r2SCAN gives Ca2Ag3Zn2 in C2/m a formation energy of -0.25 eV/atom. r2SCAN predicts that C15 ZrMo2 in Fd-3m has a formation energy of -0.13 eV/atom. Experiment gives it a formation enthalpy of -17.4 kJ/mol (powder, high-temperature direct synthesis calorimetry). r2SCAN predicts that La2Pd3Zn4In in P-4m2, #115 has a formation energy of -0.62 eV/atom. r2SCAN+rVV10 gives TlCaTaS4 in P2_1/m, #11 a formation energy of -1.32 eV/atom. r2SCAN gives HfTi5Zn6 in Immm, #71 a formation energy of -0.23 eV/atom. r2SCAN+rVV10 gives Ga2GeCl8 in C2/m a formation energy of -1.25 eV/atom. r2SCAN+rVV10 predicts that Ba2NiRhBi4 in Amm2, #38 has a formation energy of -0.62 eV/atom. r2SCAN predicts that NbCrNi in Amm2, #38 has a formation energy of -0.03 eV/atom. r2SCAN predicts that Ni3CrSe4 in P-43m, #215 has a formation energy of -0.39 eV/atom. r2SCAN+rVV10 gives Tl2TiSb2Se6 in C2/m a formation energy of -0.62 eV/atom. r2SCAN+rVV10 predicts that Tl2AgAuTe2 in P-6m2, #187 has a formation energy of -0.20 eV/atom. r2SCAN predicts that ScPd4Sb in C2/m, #12 has a formation energy of -0.70 eV/atom. r2SCAN+rVV10 predicts that CsAu2PSe4 in I222, #23 has a formation energy of -0.42 eV/atom. r2SCAN predicts that BaZn2InSn in P4/nmm, #129 has a formation energy of -0.46 eV/atom. r2SCAN+rVV10 gives C7H9BrCuN in C2/c, #15 a formation energy of -0.12 eV/atom. r2SCAN+rVV10 gives Tl2Y2UTe6 in C2/m, #12 a formation energy of -1.15 eV/atom. r2SCAN gives TlY(AsO4)2 in I-4m2, #119 a formation energy of -1.86 eV/atom. r2SCAN gives K3AcSb2O6 in P-3m1, #164 a formation energy of -2.12 eV/atom. r2SCAN+rVV10 predicts that Sr3S2I2 in C2/m has a formation energy of -2.19 eV/atom. r2SCAN gives Na3SnSiO4(BO3) in P2_1/m, #11 a formation energy of -2.36 eV/atom. r2SCAN predicts that ThHg2Cd in Fm-3m, #225 has a formation energy of -0.30 eV/atom. r2SCAN gives FeSi4As4 in P1 a formation energy of -0.09 eV/atom. r2SCAN predicts that Na2PbF4 in Fd-3m, #227 has a formation energy of -2.71 eV/atom. r2SCAN gives ZnPtF6 in P-31c a formation energy of -1.95 eV/atom.